DFT results

We ran rev-vdW-DF2 on LaTa<sub>3</sub>O<sub>9</sub> (space group C2/m) ([010] axis strained by +2%, remaining dimensions unchanged) (remark: doubtful) and found that its directionally averaged hole effective mass (harmonic mean) is 1.585 m0.
We ran MS2 on LaHfNO<sub>2</sub> (space group Pmma) and found that its directionally averaged hole effective mass (harmonic mean) is 0.610 m0.
When ordered Hf<sub>0.75</sub>Zr<sub>0.25</sub>O<sub>2</sub> (space group P-42m) ([001] axis strained by +1%, remaining dimensions unchanged) is calculated with PBE (remark: doubtful), the directionally averaged hole effective mass (harmonic mean) is 1.299 m0.
When ordered Cd<sub>0.5</sub>Zn<sub>0.5</sub>Te (space group P3m1) (+0.8% [1-100] uniaxial strain) is calculated with GLLB-SC, the directionally averaged hole effective mass (harmonic mean) is 0.240 m0.
We ran r2SCAN on Sc2GaAlSe6 (space group Cm) and found that its directionally averaged hole effective mass (harmonic mean) is 1.277 m0.
We ran PBEsol on 4H-silicon carbide ((0001) biaxial strain, ε = -0.8%) and found that its directionally averaged hole effective mass (harmonic mean) is 0.728 m0, its strain energy is 2.557 meV/atom and its average in-plane stress (tensile positive) is -4.942 GPa. As measured, unstrained SiC (4H, P63mc) has a hole mass of 1 m_e (density-of-states).
When BaSr2Ti3O9 (space group P-3m1) (+2.25% biaxial strain in the (0001) plane) is calculated with PBEsol (remark: doubtful: the result may have an error that comes from the set-up or the analysis), the directionally averaged hole effective mass (harmonic mean) is 1.200 m0.
When nickel tungstate (space group P2/c) ((001) biaxial strain, ε = +0.75%) is calculated with r2SCAN, the directionally averaged hole effective mass (harmonic mean) is 2.311 m0, the maximum local spin moment is 1.671 Bohr magnetons, the strain energy is 0.958 meV/atom and the average in-plane stress (tensile positive) is 2.195 GPa. In the lab, NiWO4 (P2/c) shows an ordered moment of 2.25 μB (for Ni, by neutron diffraction, on a single crystal).